Simulation summary

With PBEsol, we obtain for LiZnNbO4 (lithium zinc niobate) [P4122] a unit-cell edge length a of 6.063 angstrom, a cell length c of 8.348 angstrom, a D_calc of 4.961 g/cc, a mean nearest-neighbour (NN) spacing of 1.930 angstrom, a shortest Zn–X distance (X in the first shell) of 1.955 angstrom and a longest Zn–X distance (X = first-shell neighbor) of 1.969 angstrom. Experimentally, it has a = 6.098 Å (tetragonally distorted spinel).
Calculations on SnTiO2Se [Pmm2] (at 10 GPa) with PBEsol yield a unit-cell edge length a of 3.859 angstrom, a unit-cell edge length b of 4.837 angstrom, a cell length c of 3.916 angstrom, a D_calc of 6.305 g/cc, a mean nearest-neighbour (NN) spacing of 2.150 angstrom and a shortest Se–X distance (X in the first shell) of 2.488 angstrom.
With PBE, we obtain for L12 Ni3Pd (NSP calculation) a unit-cell edge length a of 3.635 angstrom, a D_calc of 9.764 g/cc and a mean nearest-neighbour (NN) spacing of 2.571 angstrom.
With PBE, we obtain for ErMn6Ge6 [P6/mmm] a unit-cell edge length a of 5.177 angstrom and a cell length c of 8.115 angstrom. Measurements on it find a = 5.221, c = 8.142 Å.
With PBEsol, we obtain for RuFe2Pt [P4/mmm] (-1.6% uniaxial deformation along [110]) a unit-cell edge length a of 3.786 angstrom, a cell length c of 3.527 angstrom, a D_calc of 13.39 g/cc, a mean nearest-neighbour (NN) spacing of 2.587 angstrom, a shortest Ru–X distance (X in the first shell) of 2.587 angstrom and a longest Ru–X distance (X = first-shell neighbor) of 2.694 angstrom.
With PBEsol, we obtain for PtNiCu2Al4 [Pmmm] a unit-cell edge length a of 3.013 angstrom, a unit-cell edge length b of 5.840 angstrom, a cell length c of 5.904 angstrom, a D_calc of 7.813 g/cc and a mean nearest-neighbour (NN) spacing of 2.545 angstrom.
Calculations on TaWMoSi6 [Cm] with PBEsol yield a unit-cell edge length a of 8.567 angstrom, a unit-cell edge length b of 3.207 angstrom, a cell length c of 9.699 angstrom, a D_calc of 8.463 g/cc, a mean nearest-neighbour (NN) spacing of 2.620 angstrom and a β angle of the conventional unit cell of 112.1 °.
With PBE, we obtain for TaCr2V2N5 [R3m] (under an applied pressure of 4 GPa) (remark: doubtful) a unit-cell edge length a of 2.985 angstrom, a cell length c of 35.65 angstrom, a D_calc of 8.274 g/cc, a mean nearest-neighbour (NN) spacing of 2.067 angstrom and a mean Cr-site bond distance (CN = 6) of 2.076 angstrom.
With PBEsol, we obtain for GeSiN2O [Cm] (+1.2% uniaxial strain along [001]) a unit-cell edge length a of 5.631 angstrom, a unit-cell edge length b of 9.095 angstrom, a cell length c of 5.054 angstrom, a D_calc of 3.714 g/cc, a mean nearest-neighbour (NN) spacing of 1.713 angstrom and a shortest Si–X distance (X in the first shell) of 1.638 angstrom.
With PBEsol, we obtain for MoSnSi [P3212] (-2% biaxial strain in the (0001) plane) a unit-cell edge length a of 4.807 angstrom, a cell length c of 7.097 angstrom, a D_calc of 8.514 g/cc, a mean nearest-neighbour (NN) spacing of 2.715 angstrom, a shortest Mo–X distance (X in the first shell) of 2.698 angstrom and a longest Mo–X distance (X = first-shell neighbor) of 2.827 angstrom.
With PBE+D3(BJ), we obtain for pilsenite (Bi4Te3) a unit-cell edge length a of 4.446 angstrom, a cell length c of 41.52 angstrom, a D_calc of 8.541 g/cc and a mean nearest-neighbour (NN) spacing of 3.101 angstrom. When it is measured, a = 4.451, c = 41.888 Å (rhombohedral natural superlattice of Bi2Te3 quintuple layers and Bi bilayers, hexagonal setting, quoted crystal structure determination) and the density is 8.45 g/cm³ (pilsenite).
With PBEsol, we obtain for hcp nickel [P63/mmc] (under an applied pressure of 4.5 GPa) a unit-cell edge length a of 2.431 angstrom, a cell length c of 3.988 angstrom, a D_calc of 9.547 g/cc, a mean nearest-neighbour (NN) spacing of 2.431 angstrom and a shortest Ni–X distance (X any atom) of 2.431 angstrom. When Ni (Fm-3m) at ambient pressure is measured, the density is 8.9 g/cm³ (fibre). When Ni (hexagonal, P63/mmc) at ambient pressure is measured, a = 2.5, c = 4.09 Å (condensed from nickel vapour).